Calculated properties

Ga5Si2As5Te4 (space group C222, #21) by r2SCAN+rVV10 => average volume per atom 26.0 Å³/atom
Mg4Ta2WO12 (space group R-3, #148) by r²SCAN => average volume per atom 10.6 Å³/atom
SbAsS3 (space group Cmc21) by rev-vdW-DF2 => average volume per atom 24.0 Å³/atom
SnP2S6 (space group Cc, #9) by r2SCAN+rVV10 => average volume per atom 24.3 Å³/atom
CaTh3P4 (space group Pm-3m) by r²SCAN => average volume per atom 25.2 Å³/atom
Pd3Zn2 (space group Cmmm) by r²SCAN => average volume per atom 14.2 Å³/atom
Cu2Hg3SiS6 (space group P212121, #19) by r²SCAN => average volume per atom 21.8 Å³/atom
LuSc5Au6Sb8 (space group P1) by r2SCAN+rVV10 => average volume per atom 22.2 Å³/atom
TaMoO4 (space group P2/c, #13) by r2SCAN+U => average volume per atom 11.9 Å³/atom
ZnAl10O16 (space group R3m, #160) by r²SCAN => average volume per atom 9.3 Å³/atom
stibiocolumbite (NbSbO4) by r2SCAN+rVV10 => average volume per atom 13.4 Å³/atom; vs measured: volume 13.47 Å³/atom (diffraction)
NaBi(CO3)2 (space group Pmc21) by rev-vdW-DF2 => average volume per atom 11.9 Å³/atom
ordered Na2ZnSn0.5Ge0.5S4 (space group P1, #1) by r2SCAN+rVV10 => average volume per atom 22.5 Å³/atom
Y8P6N (space group Fm-3m, #225) by r²SCAN => average volume per atom 23.2 Å³/atom
AlRe3O12 (space group R3) by r2SCANh => average volume per atom 17.5 Å³/atom
ZnSb (zinc monoantimonide) (space group Pnnm, #58) by r²SCAN => average volume per atom 25.6 Å³/atom; vs measured: ZnSb (Pbca): volume 24.41 Å³/atom (diffraction)
Y4BiMgSe4 (space group I4/m) by r2SCAN+rVV10 => average volume per atom 24.7 Å³/atom
Cu5ZnPt2O8 (space group Cmmm, #65) by r2SCAN+U => average volume per atom 11.5 Å³/atom
RuOCl4 (space group I4, #79) by optB86b-vdW => average volume per atom 23.6 Å³/atom
Ra2YBiO6 (space group Fm-3m, #225) by r²SCAN => average volume per atom 16.4 Å³/atom
TlBaO3 (space group Imma) by r²SCAN => average volume per atom 15.8 Å³/atom
Li10Au3Zn4GaAl2As10 (space group C222) by HSE => average volume per atom 17.8 Å³/atom
GaO (space group Aea2) by r²SCAN => average volume per atom 14.5 Å³/atom
Na4C4As (space group P-3m1) by r²SCAN => average volume per atom 19.9 Å³/atom